Simulation summary

[WC] velikite (Cu2HgSnS4), external pressure of 8 GPa: volume per atom = 19 Å3/atom
[r2SCAN+D3(BJ)] Ag2S3 in R-3m, No. 166: ρ = 5.911 g cm⁻³, average nearest-neighbor distance = 2.554 Å, a = 3.665 Å, c-axis lattice parameter = 22.59 Å, average distance from the S site to its 6 nearest neighbors = 2.613 Å
[HSE06] SrTaNO2 in Pmc21, No. 26: calculated direct band gap = 2.315 eV, median energy of optical transitions = 8.092 eV [measured: SrTaNO2 (alloy, I4/mcm): band gap = 2.2 eV]
[r²SCAN] Ta5Mo in Cmmm, No. 65: longest Mo–neighbour distance in the first coordination sphere = 2.837 Å
[PBEsol] Ag7Cu in R-3m, No. 166, (0001) biaxial strain, ε_∥ = -3%, ε_⊥ = 0: density of states within about 0.2 eV of the Fermi energy = 0.252 states/eV per atom, average in-plane stress (tensile positive) = -10.38 GPa
[HSE06+D3(BJ)] C32H22Br2O2 in P-1, No. 2, external pressure of 2 GPa: calculated direct band gap = 3.676 eV
[SG4] NaMg2AlSe4 in I-42m, No. 121: incompressibility = 35 GPa
[r²SCAN] Cu2NCl in P-6m2: calculated VBM–CBM gap = 0.0 eV
[PBEsol] AuAg4 in I4/mmm: density of states within about 0.2 eV of the Fermi energy = 0.244 states/eV per atom, Voigt–Reuss–Hill shear modulus = 34.14 GPa, VRH-averaged elastic modulus E = 94.17 GPa, stiffness matrix element C11 = 192.7 GPa, stiffness matrix element C12 = 83.15 GPa, stiffness matrix element C13 = 115.3 GPa
[WC] Ga3N2As in I-4m2, No. 119: density of states within about 0.2 eV of the Fermi energy = 0.093 states/eV per atom
[PBEsol] CuAgSb2O4 in Pmn21 (remark: doubtful: the gap is so narrow that the bands may be inverted): hole effective mass (harmonic mean over directions) = 3.092 m_e
[r²SCAN] Ba2Cu2PAs in P-6m2, No. 187, biaxial ε_∥ = +3%, (10-10) plane: volume per atom = 25 Å3/atom
[PET-OMAD-S+D3(BJ) (machine-learned potential)] KBiSSe in R3m, R3m order with 50% unlike pairs: stiffness matrix element C44 = 32.17 GPa, highest Γ-point phonon frequency of the simulation cell = 231.6 cm⁻¹, E − E(R3m order, 33% unlike pairs) = 0.115 meV per atom, ν_VRH = 0.255, longitudinal wave velocity of the polycrystalline aggregate = 3.644 km s⁻¹, transverse acoustic velocity v_T in polycrystalline form = 2.089 km s⁻¹
[r²SCAN] Tl3SbBr6 in Fm-3m, on the lattice of Cs3SbBr6: average nearest-neighbor distance = 3.193 Å, mean first-shell distance ⟨R⟩ for the Tl site = 4.152 Å
[BEEF-vdW] Li2Cd2PSb in R3m: volume per atom = 23 Å3/atom
[SevenNet-0 (machine-learned potential)] CsAgCdSe2 in I-4m2, No. 119: minimum optical phonon frequency ω_min at the Γ point (imaginary modes negative) = 30.02 cm⁻¹
[HSE06] SrCa3Zn2N2As2 in Pm: calculated VBM–CBM gap = 1.5 eV
[r²SCAN] epsilon1-Cu3Ge in Pmmn: volume per atom = 12 Å3/atom
[HSE06] Mn3Sn2 in Pnma, No. 62, (001) biaxial strain, ε_∥ = -2.25%, ε_⊥ = 0: density of states within about 0.4 eV of the Fermi energy = 0.375 states/eV per atom, spin polarisation near the Fermi level = -14.04 %, largest local magnetic moment (spin contribution) = 4.286 μ_B [measured: unstrained Mn3Sn2 (Pnma): ordered moment = 2.3 μB (powder, for Mn, neutron diffraction at low temperature)]
[PET-MAD-S 1.6 (machine-learned potential)] ordered AlAs0.8Sb0.2 in Imm2, No. 44 (remark: without LO-TO splitting): highest phonon wavenumber at q = 0 (without LO–TO splitting) = 369 cm⁻¹
[SevenNet-0 (machine-learned potential)] CaO6Br2 in C2/c, No. 15 (remark: without LO-TO splitting): highest phonon wavenumber at q = 0 (without LO–TO splitting) = 774 cm⁻¹
[PBEsol] ZnInAsS in R3m, No. 160: minimum optical phonon frequency ω_min at the Γ point (imaginary modes negative) = 50.27 cm⁻¹
[GFN1-xTB (tight binding)] RhPd8 in I4/mmm, No. 139, (001) biaxial strain, ε_∥ = +2.25%, ε_⊥ = 0: E_strain = 15.45 meV per atom, average in-plane stress (tensile positive) = 6.051 GPa
[HSE06] Sc8HfP6 in R-3, No. 148, external pressure of 1.5 GPa: calculated VBM–CBM gap = 0.0 eV
[r²SCAN] α-yttrium sulfide fluoride in P4/nmm, No. 129: volume per atom = 16 Å3/atom [measured: YSF (P63/mmc): volume = 19.88 Å³/atom (diffraction)]
[LDA] FeCo6Sb in P4/mmm: density of states within about 0.2 eV of the Fermi energy = 1.682 states/eV per atom, spin polarisation near the Fermi level = -20.29 %, largest local magnetic moment (spin contribution) = 2.179 μ_B
[HSE06] Rh2CoSb in I4/mmm, No. 139: magnetic moment = 0.6 Bohr magnetons per atom [measured: saturation moment per atom = 0.65 μB (tetragonal D0_22 Heusler, single crystal, 2 K, magnetometry)]
[r²SCAN] ScNi2Ga7 in I4/mmm, No. 139: ρ = 6.930 g cm⁻³, average nearest-neighbor distance = 2.498 Å, a = 4.057 Å, c-axis lattice parameter = 18.93 Å, average distance from the Ni site to its 8 nearest neighbors = 2.440 Å
[HISS+SOC] PbSi5Ge6 in P3m1, No. 156, external pressure of 1 GPa: calculated VBM–CBM gap = 0.0 eV
[LDA] Lu2C in P-3m1, No. 164, at the lattice parameters of Sc2C: calculated VBM–CBM gap = 0.0 eV
[LAK] magnesium nitride in R-3c, No. 167: calculated VBM–CBM gap = 2.0 eV [measured: Mg3N2 (Ia-3): band gap = 2.8 eV]
[MS-B86bl] CdPbTeO6 in P312, No. 149: density of states within about 0.2 eV of the Fermi energy = 0.294 states/eV per atom